Crystal	Space group	Method	Result	observed
CuC$_{2}$O$_{4}$·3H$_{2}$O	Pcca	r2SCAN+rVV10	calculated direct band gap 1.07 eV	-
RaLi$_{2}$Se$_{2}$	I4/mmm	HSE06	calculated direct band gap 2.84 eV; calculated electronic band gap E$_{g}$ with SOC included 2.73 eV; calculated minimum direct band gap with spin-orbit coupling 2.73 eV	-
BaNiC2	Amm2	HSE06	calculated direct band gap 0.93 eV; calculated electronic band gap E$_{g}$ with SOC included 0.79 eV	-
ZnCrO$_{5}$P	C2/c	r2SCAN+U	calculated direct band gap 2.70 eV	-
ZnAs$_{2}$	I4$_{1}$22	HSE06	calculated direct band gap 1.49 eV; calculated electronic band gap E$_{g}$ with SOC included 1.06 eV	ZnAs2 (P21/c): band gap = 0.92 eV, band gap = 0.9 eV (298 K)
OsPaMg$_{2}$O$_{8}$	Cmmm	HSE06	calculated direct band gap 1.60 eV	-
Cs3Yb(SO4)3	Cc	HSE06	calculated direct band gap 4.40 eV	-
Pd$_{3}$Se$_{2}$S	P4$_{2}$/mbc	HSE06	calculated direct band gap 1.17 eV; calculated electronic band gap E$_{g}$ with SOC included 1.10 eV	-
PuPb$_{2}$I$_{6}$	C2/m	HSE06	calculated direct band gap 0.90 eV	-
HgFeO3	P21/m	HSE06	calculated direct band gap 0.17 eV	-
Pu$_{2}$CsBr$_{6}$	C2/m	HSE06	calculated direct band gap 0.57 eV	-
Mg3NiO4	Pm-3m	GW (G₀W₀@r2SCAN)	calculated direct band gap 4.51 eV; calculated electronic band gap E$_{g}$ with SOC included 4.50 eV; quasi-particle pole strength at the valence band top 0.67; quasiparticle renormalization factor Z at the CBM 0.66	-
TiLaCsS$_{4}$	P2$_{1}$/m	r2SCAN+rVV10	calculated direct band gap 2.58 eV	-
ZrMgNa$_{2}$Te$_{4}$	P2/m	HSE06	calculated direct band gap 0.67 eV; calculated electronic band gap E$_{g}$ with SOC included 0.36 eV; calculated minimum direct band gap with spin-orbit coupling 0.36 eV	-
Ag2CuAlO4	P2/m	HSE06	calculated direct band gap 1.92 eV	-
K2SrPa2O7	I4/mmm	HSE06	calculated direct band gap 5.17 eV; calculated electronic band gap E$_{g}$ with SOC included 4.65 eV; calculated minimum direct band gap with spin-orbit coupling 4.70 eV	-
K$_{3}$Sb$_{7}$O$_{9}$S$_{3}$	P6$_{3}$	HSE06	calculated direct band gap 2.68 eV; calculated electronic band gap E$_{g}$ with SOC included 2.49 eV; calculated minimum direct band gap with spin-orbit coupling 2.63 eV	optical gap = 2.29 eV (cetineite, single crystal, 298 K, optical absorption threshold), optical gap = 2.25 eV (cetineite, single crystal, 298 K, photoconductivity onset)
IrNaKBr$_{6}$	P312	HSE06	calculated direct band gap 0.89 eV	-
CaLa2Se4	I-42d	HSE06	calculated direct band gap 2.60 eV; calculated electronic band gap E$_{g}$ with SOC included 2.43 eV; calculated minimum direct band gap with spin-orbit coupling 2.43 eV	-
LuO$_{2}$H$_{2}$Cl	P2$_{1}$/m	GW (G₀W₀@r2SCAN)	calculated direct band gap 7.80 eV; quasi-particle pole strength at the valence band top 0.81; quasiparticle renormalization factor Z at the CBM 0.85; calculated electronic band gap E$_{g}$ with SOC included 7.78 eV; calculated minimum direct band gap with spin-orbit coupling 7.78 eV	-
sodalite-type Ga$_{3}$Na$_{4}$Ge$_{3}$O$_{12}$Cl	-	HSE06	calculated direct band gap 5.46 eV; calculated electronic band gap E$_{g}$ with SOC included 5.45 eV	-
C3H7CoNO7	P212121	r2SCAN+U+rVV10	calculated direct band gap 3.71 eV	-
CuAlCl4	Pna21	HSE06	calculated direct band gap 4.61 eV; calculated electronic band gap E$_{g}$ with SOC included 4.58 eV	CuAlCl4 (P-42c): optical gap = 4.3 eV (powder, diffuse reflectance edge)
NbSb$_{3}$P$_{6}$O$_{24}$	R3	HSE06	calculated direct band gap 2.68 eV; calculated electronic band gap E$_{g}$ with SOC included 2.62 eV; calculated minimum direct band gap with spin-orbit coupling 2.68 eV	-